Computed values

## CsNa2BiBr6 [R3, no. 146], -2.4% equibiaxial strain in (0001)
HSE06 results
calculated lowest direct bandgap: 4.484 eV

## MgZrN2 [R-3m, no. 166]
GW (G0W0@r2SCAN) results
calculated lowest direct bandgap: 3.012 eV

## Al3AsSb2 [Imm2, no. 44], under 1.5 GPa
HSE06 results
calculated lowest direct bandgap: 1.740 eV

## InGaS2 [R3m, no. 160], -2% equibiaxial strain in (0001)
HLE17 results
calculated lowest direct bandgap: 1.968 eV

## HfSnPt2Se8 [P2/m], +2.4% uniaxial strain along [100]
r2SCAN+rVV10 results
calculated lowest direct bandgap: 0.851 eV

## CsRb5Au2Br4 [C2/m, no. 12], -1.5% equibiaxial strain in (001)
evGW@r2SCAN results
calculated lowest direct bandgap: 6.016 eV

## RbNa2SbO4 [I-42m, no. 121], +2% equibiaxial strain in (001)
HSE06 results
calculated lowest direct bandgap: 4.393 eV

## 3R-WSe2 [R3m]
TM results
calculated lowest direct bandgap: 1.604 eV
measured: WSe2 (2H, P63/mmc): smallest direct gap 1.78 eV (single crystal, 117 K, A exciton series limit, n = 2 to 5, thickness above 200 nm, exciton absorption series)

## FeB2 [Pnma, no. 62], under 20 GPa
PBE0 results
calculated lowest direct bandgap: 2.101 eV

## tetragonal LaNbO4, uniaxial strain ε = +1.5% along [001]
evGW0@PBEsol results
calculated lowest direct bandgap: 6.637 eV
measured: unstrained LaNbO4 (monoclinic fergusonite, C2/c): band gap 4.35 eV (powder, UV-vis diffuse reflectance)

## Ba2LuPO6 [Fm-3m, no. 225]
PBEsol results
calculated lowest direct bandgap: 4.537 eV

## Cd2ZnSe3 [I-4m2, no. 119], under 1.5 GPa
LDA results
calculated lowest direct bandgap: 0.520 eV
measured: Cd2ZnSe3 (alloy, P63mc) at ambient pressure: band gap 1.99 eV (295 K, photoluminescence)

## Sc3InAlN5 [R3m, no. 160]
B1WC results
calculated lowest direct bandgap: 2.817 eV

## 3R-MoSe2, uniaxial strain ε = -2% along [11-20]
GFN1-xTB (tight binding) results
remark: doubtful: it relaxed to a cell whose proportions differ from the given one's by over 8%
calculated lowest direct bandgap: 1.272 eV
measured: unstrained MoSe2 (P63/mmc): smallest direct gap 1.55 eV (single crystal, 300 K, A exciton transition energy, exciton binding not added, piezoreflectance)

## AlB2N3 [Imm2, no. 44], under 8 GPa
MN15 results
calculated lowest direct bandgap: 6.501 eV

## BaSnN2 [P4/nmm, no. 129]
r2SCAN+rVV10 results
calculated lowest direct bandgap: 0.391 eV